hafnium titanium oxide HfTi3O8 [No. 71], under uniaxial strain of -0.75% in the [010] direction | PET-OMAD-S (machine-learned potential) | atomic volume 10.8 Å³ per atom
tetragonal scheelite BiVO4 [I41/a], +0.75% uniaxial strain along [110] | SevenNet-l3i5 (machine-learned potential) | atomic volume 13.2 Å³ per atom [observed: unstrained BiVO4 (Pbcn): volume 13.51 Å³/atom (diffraction)]
TaNbO5 [Pm] | DFT-PBEsol | atomic volume 13.8 Å³ per atom
tetrataenite (FeNi), under uniaxial strain of +2% in the [001] direction | DFT (LDA) | atomic volume 10.4 Å³ per atom [observed: unstrained FeNi (P4/mmm): volume 11.49 Å³/atom (diffraction)]
aluminium tantalate [No. 119], -3% biaxial strain parallel to (001) | PET-MAD-S 1.6 (machine-learned potential) | atomic volume 11.1 Å³ per atom [observed: unstrained AlTaO4 (C2/m): volume 11.73 Å³/atom (diffraction)]
rutile titania [No. 136], -0.75% biaxial strain parallel to (001) | GFN1-xTB (tight binding) | atomic volume 9.2 Å³ per atom [observed: unstrained TiO2 (P42/mnm): volume 10.38 Å³/atom (diffraction)]
lithium silver gallium sulfide LiAgGa2S4 [No. 121], -1.2% biaxial strain parallel to (001) | PET-OMat-S+D3(BJ) (machine-learned potential) | atomic volume 20.0 Å³ per atom
cubic zirconium dioxide [No. 225] | DFT-PBE | atomic volume 11.1 Å³ per atom [observed: volume 11.34 Å³/atom (diffraction)]